DFT results

According to vdW-DF-cx, PbF4 (space group I4/mmm) (at 4 GPa) has a calculated smallest direct gap of 1.361 eV.
According to HSEsol, ordered PbSe0.875Te0.125 (space group C2/m) has a calculated smallest direct gap of 0.687 eV.
At the GW (G0W0 from PBE) level, S4SnTl4 (space group P-43m) shows a calculated smallest direct gap of 1.855 eV. When S4SnTl4 (P21/c) is measured, the band gap is 1.31 eV.
At the HSE06@PBE level, orthorhombic BaO3Pb (+1.6% equibiaxial strain in (001)) (remark: doubtful: the step to a band edge, which was taken from another method's bands, may not hold here) shows a calculated smallest direct gap of 0.455 eV.
At the HSE06@PBE level, Cd3SeTe2 (space group P3m1) shows a calculated smallest direct gap of 1.074 eV.
At the HSEsol level, Cd2STe (space group P3m1) shows a calculated smallest direct gap of 0.827 eV.
At the HSE06@PBE level, ordered Sn0.25Si0.75O2 (space group C2/m) (+0.5% equibiaxial strain in (100)) shows a calculated smallest direct gap of 5.374 eV.
At the HSE level, Cd2AsI (space group R3m) shows a calculated smallest direct gap of 0.549 eV.
At the HSE06@PBE level, GeN4Sn2 (space group I-42d) (under 8 GPa) shows a calculated smallest direct gap of 2.033 eV.
At the r²SCAN level, tetragonal LaOF (space group P4/nmm) shows a calculated smallest direct gap of 5.446 eV.
According to GW (G0W0 from PBE), ordered Mg0.5Zn0.5Se (space group P-4m2) has a calculated smallest direct gap of 3.068 eV.
According to HSE06@PBE, S4SnZr (space group P3m1) (+1.5% shear, axes [1-100] and [0001]) has a calculated smallest direct gap of 2.504 eV.
According to AM05, ordered In0.5Al0.5P0.5As0.5 (space group R3m) (biaxially strained by -1.5% in the (0001) plane, cell otherwise fixed) has a calculated smallest direct gap of 0.835 eV.
At the PBE0 level, Sc2PbS4 (space group Pnma) shows a calculated smallest direct gap of 3.333 eV.
At the PBEsol+SOC level, ZrO2 (space group P42/nmc) shows a calculated smallest direct gap of 4.085 eV. When ZrO2 (tetragonal, P42/nmc) is measured, the smallest direct gap is 5.87 eV (film, nanostructure, 5 nm layers in Al2O3 nanolaminate, Al2O3 absorption subtracted, optical transmission and reflection).
At the GGA-PBEsol level, orthorhombic ZnSb (space group Pbca) (remark: doubtful: the gap is so narrow that the bands may be crossed or inverted) shows a calculated smallest direct gap of 0.449 eV.
At the HSE06@PBE level, an atomically thin sheet of CdSe2Sn (with the lattice vectors of SnHgSe2) shows a calculated smallest direct gap of 2.589 eV.
At the revPBE level, SSeW (space group P-3m1) (+1.5% equibiaxial strain in (0001)) shows a calculated smallest direct gap of 1.567 eV. Experimentally, SSeW (alloy, P63/mmc) has an optical gap of 1.77 eV (1 layer, micro-photoluminescence peak).
According to GGA-PBEsol, ordered Na2AuSb0.5As0.5 (space group Amm2) (biaxially strained by +1.5% in the (100) plane, cell otherwise fixed) has a calculated smallest direct gap of 0.323 eV.
At the GW (G0W0 from PBE) level, Al2InN3 (space group P3m1) (with the lattice vectors of InGa2N3) shows a calculated smallest direct gap of 2.091 eV.
At the HSE06@PBE level, AlF3 (space group Pm-3m) (-2% equibiaxial strain in (001)) shows a calculated smallest direct gap of 11.15 eV. Measurements on unstrained AlF3 (R-3c) find a band gap of 11.0 eV (approximate value).
At the GW (G0W0 from PBE) level, wurtzite AsGa shows a calculated smallest direct gap of 0.974 eV. As measured, AsGa (zincblende, F-43m) has a band gap of 1.42 eV (300 K, spectroscopic ellipsometry).
According to r²SCAN, an atomically thin sheet of ordered InSe0.5S0.5 has a calculated smallest direct gap of 2.125 eV.
At the GW (G0W0 from PBE) level, rock-salt PbTe (space group Fm-3m) (uniaxial strain ε = -2.4% along [001]) shows a calculated smallest direct gap of 0.962 eV. In the lab, unstrained PbTe (rocksalt, Fm-3m) shows a smallest direct gap of 0.32 eV (300 K).